formula; space group; case; method; remark; result; measured
Al₂In₂N₃Sb; No. 156; external pressure of 0.5 GPa; r2SCAN+D3(BJ); -; "lattice constant a 3.207 Å; lattice constant c 14.60 Å; density 5.713 g/cm³; mean distance to the nearest neighbour 2.071 Å; shortest distance from Al to its first shell of neighbours 1.871 Å; longest distance from Al to its first shell of neighbours 1.931 Å"; -
WP2; C2/m; +0.8% uniaxial strain along [010]; SCAN; -; density of states within about 0.2 eV of the Fermi level 0.243 states/eV per atom; -
MgPbSSe; No. 160; -; DFT-PBEsol; -; energy of formation -0.77 eV per atom; -
Zn7S5Se2; I-4m2; -; DFT-PBEsol; -; "lattice constant a 3.848 Å; lattice constant c 38.03 Å; density 4.575 g/cm³; mean distance to the nearest neighbour 2.343 Å; shortest distance from Se to its first shell of neighbours 2.418 Å; longest distance from Se to its first shell of neighbours 2.418 Å"; -
HfO₆Zr₂; No. 139; -; MACE-MPA-0 (machine-learned potential); -; volume 11.3 Å³ per atom; -
wurtzite aluminum arsenide; -; -; GW (G0W0 from LDA); -; computed smallest direct gap 2.123 eV; AlAs (phase not stated): smallest direct gap 3.05 eV (4 K)
CHfN₂Ti₂; No. 139; -; DFT-PBEsol; -; density of states within about 0.2 eV of the Fermi level 0.366 states/eV per atom; -
HfO₅W; No. 38; -; revPBE; doubtful: it includes the strain energy of another functional's geometry; energy of formation -2.44 eV per atom; -
R8 germanium; -; -; DFT-PBEsol; -; volume 20.6 Å³ per atom; Ge (Fd-3m): volume 22.63 Å³/atom (298 K, diffraction)
In6N5P; P3m1; -; PBE+D3; doubtful; density of states within about 0.4 eV of the Fermi level 0.063 states/eV per atom; -
BrClN₂Zr₂; -; 2D sheet; DFT-PBE; -; "lattice constant a 3.639 Å; mean distance to the nearest neighbour 2.375 Å; height between the outermost atoms 6.401 Å"; -
C₃Ge₄Si₄Sn₃; No. 160; -; r2SCAN+rVV10; -; "lattice constant a 3.294 Å; lattice constant c 81.64 Å; density 5.163 g/cm³; mean distance to the nearest neighbour 2.208 Å; shortest distance from Ge to its first shell of neighbours 2.323 Å; longest distance from Ge to its first shell of neighbours 2.700 Å"; -
CdSe; -; sheet; DFT-PBE; -; mean in-plane Young's modulus of the sheet 23.40 N/m; -
CuO₄V₂; No. 2; -; DFT-r2SCAN; -; net moment 0.43 μB per atom; -
PbSSeZn; No. 156; -; DFT (LDA); doubtful: the gap is so narrow that the bands may be inverted; mean electron mass 0.30 electron masses; -
CdOSrTe; No. 63; -; DFT-PBE; -; hole mass (harmonic mean over directions) 0.164 m_e; -
MnVN2Br2; P-6m2; -; rev-vdW-DF2; -; "density of states within about 0.2 eV of the Fermi level 0.489 states/eV per atom; spin polarisation near the Fermi level 32.96 %; largest spin moment on one atom 4.193 μB"; -
ScTaFeCo; P4mm; -; DFT-PBE; -; net moment 0.25 μB per atom; -
Sb2AlAs3; P3m1; -; HSE06+D3(BJ); -; computed band gap 0.19 eV; -
rutile VO2; P42/mnm; at 2.5 GPa; DFT-PBEsol; -; density of states within about 0.2 eV of the Fermi level 0.838 states/eV per atom; -
AlCu₂Ni; No. 10; +3.6% (010) biaxial strain; DFT-PBEsol; -; "lattice constant a 4.321 Å; lattice constant b 2.615 Å; lattice constant c 4.450 Å; density 7.255 g/cm³; mean distance to the nearest neighbour 2.525 Å; shortest distance from Cu to its first shell of neighbours 2.525 Å"; -
germanium carbide; No. 216; lattice parameters set to SiC values; DFT-PBEsol; -; "hole mass (harmonic mean over directions) 0.373 m_e; shear modulus (Hill average) 171.0 GPa; Young's modulus (Hill average) 435.8 GPa; elastic constant C11 465.0 GPa; elastic constant C12 250.0 GPa"; -
Al₃N₄P; No. 156; -; PET-MAD-S 1.6 (machine-learned potential); -; volume 10.6 Å³ per atom; -
PtSSe₃V; No. 156; -1.5% (0001) biaxial strain; DFT-PBE; -; "density of states within about 0.2 eV of the Fermi level 0.436 states/eV per atom; spin polarisation near the Fermi level 73.14 %; largest spin moment on one atom 1.665 μB"; -